compound	space group	case	functional	result	experiment
Mo$_{2}$SbTe$_{3}$	P3m1	at the lattice parameters of Bi$_{2}$SbTe$_{3}$	vdW-DF-C09	density of states within about 0.4 eV of the Fermi level 0.662 states/eV per atom; spin polarisation near the Fermi level 0.62 %; largest spin moment on one atom 2.622 μB	-
tin silicide SnSi$_{3}$	P3m1	uniaxial [11$\bar{2}$0] strain of +1.6%, laterally clamped	DFT (LDA)	lowest optical phonon at the zone centre (negative if imaginary) 64.64 cm⁻¹	-
AgAlO2	P3m1	-	DFT (LDA)	volume 11.8 Å³/atom	AgAlO2 (P63/mmc): volume = 11.09 Å³/atom (diffraction)
NaO	Immm	-3.6% biaxial strain in the (010) plane	DFT (PBE)	lattice constant a 3.493 Å; lattice constant b 5.014 Å; lattice constant c 5.922 Å; density 2.497 g/cm³; mean distance to the nearest neighbour 1.941 Å; shortest distance from O to its first shell of neighbours 1.540 Å	unstrained NaO (hexagonal, P-62m): density = 2.6 g/cm³